First-principles data

clinopyroxene calcium magnesium metasilicate | r2SCAN | electronic contribution to the dielectric constant: 2.85
Heusler Pd2LiGe | PBE0 | formation energy per atom: -0.71 eV/atom
orthorhombic IrGe in Pnma | B3LYP | formation energy per atom: -0.38 eV/atom; vs experimental value: formation enthalpy -66.2 kJ/mol (by direct synthesis calorimetry)
trigonal calcium iodide in P-3m1 | PBEsol | lattice parameter a: 4.434 Å | lattice parameter c: 7.092 Å; vs experimental value: a = 4.48, c = 6.96 Å (diffraction)
tetragonal Sn3NaK3Se8 in P4/nbm | HSE06 | formation energy per atom: -0.87 eV/atom
hexagonal SnMn3 in P6_3/mmc | HSE06 | formation energy per atom: -0.05 eV/atom
orthorhombic barium zinc fluoride in Cmc2_1 | MS2, Reuss's bound, as under hydrostatic pressure | bulk modulus K: 55 GPa
Cr in Im-3m | r2SCAN+D4 | Cr spin moment: 2.46 Bohr magnetons; vs experimental value: ordered moment 0.6 μB (bcc, for Cr, antiferromagnetic)
Cr3B4 in Immm | HSE06+D3 | Cr spin moment: 2.22 Bohr magnetons
orthorhombic sodium tetrafluoroborate | r2SCAN | lattice parameter a: 6.772 Å | unit-cell parameter b: 6.082 Å | lattice parameter c: 6.770 Å; vs experimental value: a = 6.842, b = 6.272, c = 6.795 Å (293 K, synchrotron powder XRD, on the paper's own axes)
LaNiC2 in Amm2 | revPBE+D3 | lattice parameter a: 3.928 Å | unit-cell parameter b: 4.538 Å | lattice parameter c: 6.080 Å; vs experimental value: a = 3.96, b = 4.564, c = 6.203 Å (orthorhombic Amm2, powder XRD, on the paper's own axes)
tetradymite-type Sb2Te2Se in R-3m | RPBE (remark: it relaxed far from the starting structure) | formation energy per atom: -0.18 eV/atom